compound	space group	case	theory	remark	result	measured
LaRu2GeN	Cmcm, no. 63	-	PET-MAD-S 1.6 (machine-learned potential)	without LO-TO splitting	highest zone-center phonon frequency 737 cm-1	-
Zr3ZnO	Cmcm	(110) surface, 12.9 Å film	DFT (r2SCAN)	-	work function 3.45 eV	-
ordered K0.5Li0.5CuCl2	I222, no. 23	(001) facet, d_slab = 12.0 Å	DFT (r2SCAN)	-	ionization energy 5.36 eV	-
Ti6PtTe2	P-62m, no. 189	neutral Te vacancy (VTe), 27-site supercell, all Δμ = 0 relative to the elemental phases	optB88-vdW	doubtful: it includes the strain energy of another functional's geometry	formation energy 3.46 eV	-
SrZnF5	C2/c	Na substituting for Sr, 1 in 4	hybrid DFT (HSE06)	doubtful: it includes the strain energy of another functional's geometry	substitution energy 7.84 eV	-
WReS3Se	-	atomically thin sheet	DFT (PBEsol)	-	density of states within about 0.4 eV of the Fermi level 0.380 states/eV per atom	-
Rb2TeCl2Br4	I4/m, no. 87	-	DFT (PBEsol)	-	hole mass (harmonic mean over directions) 1.270 m_e	-
In2Ga3P4As	Cm	(010) surface, 6.0 Å film	PET-OMat-S (machine-learned potential)	-	surface energy 0.63 J/m2	-
HfTaC2	P4/nmm, no. 129	(110) facet, d_slab = 9.0 Å	hybrid DFT (HSE06)	-	density of states within about 0.2 eV of the Fermi level 0.174 states/eV per atom	-
CrCo2	Cmcm, no. 63	(010) facet, d_slab = 6.4 Å	PBEsol+DMFT	-	largest lasting moment of a d shell in the paramagnet 0.564 μB; largest instantaneous moment of a d shell 2.198 μB; mass enhancement of the quasiparticles 1.766	-
KLaTi2O6	Imm2, no. 44	neutral La vacancy (VLa), 40-site supercell, all Δμ = 0 relative to the elemental phases	MACE-MPA-0 (machine-learned potential)	-	formation energy 11.33 eV	-
CdZnGe2O6	C2/c	(001) surface, 10.6 Å film	DFT (PBEsol)	-	ionization energy 6.89 eV	-
Zr2Ru3NiSi2Ge	Amm2, no. 38	-	PET-OMat-S (machine-learned potential)	-	formation energy -0.62 eV/atom	-
Hf3S5Te	P3m1, no. 156	Bi-on-Te substitution (BiTe), 1-in-4 replacement	r²SCAN+D3(BJ)	doubtful	density of states within about 0.4 eV of the Fermi level 0.215 states/eV per atom	-
beta-barium hexafluorozirconate	-	-	DFT (PBEsol)	-	calculated band gap 6.58 eV	-
VW2B2	P4/mbm	Ga substituting for B, 1 in 12	DFT (PBEsol)	-	density of states within about 0.4 eV of the Fermi level 0.466 states/eV per atom	-
Pd2InGa2	Cm, no. 8	-	optPBE-vdW	-	density of states within about 0.4 eV of the Fermi level 0.280 states/eV per atom	-
Pd6Se7Cl	Pm, no. 6	distant dopant pair	DFT (PBEsol)	-	density of states within about 0.4 eV of the Fermi level 0.546 states/eV per atom; interaction energy of the pair (negative for attraction) -0.046 eV	-
Hf2Zr2S3Se5	Pm	In substituting for Zr (next to 1 S and 5 Se), 1 in 4	HSE06+D3(BJ)	-	calculated widest gap near the Fermi level 1.021 eV; calculated gap between filled and empty levels 0.000 eV	-
In4NAs3	P21	neutral In vacancy (site 4 of 4), 32-atom cell	hybrid DFT (HSE06)	-	calculated gap between filled and empty levels 0.000 eV	-
B11 TiAu	-	Pb-on-Au substitution (PbAu), 1-in-16 replacement	DFT (r2SCAN)	-	substitution energy 1.27 eV	-
Sr2SnO4	Cmce	K substituting for Sr, 1 in 8	hybrid DFT (HSE06)	-	calculated widest gap near the Fermi level 2.701 eV; calculated gap between filled and empty levels 1.710 eV; net spin moment of the cell 1 μB; largest spin moment on one atom 0.646 μB	undoped Sr2SnO4 (Cmce): optical gap 4.6 eV (roughly, at an unstated temperature, by optical absorption)
FePd2Ni5	I4/mmm, no. 139	(100) facet, d_slab = 5.5 Å	DFT (PBEsol)	-	surface energy 2.34 J/m2	-
Hf3SnS8	P2/m, no. 10	atomically thin sheet, 1L nanosheet	HSE06+D3(BJ)	-	electron affinity 5.39 eV	-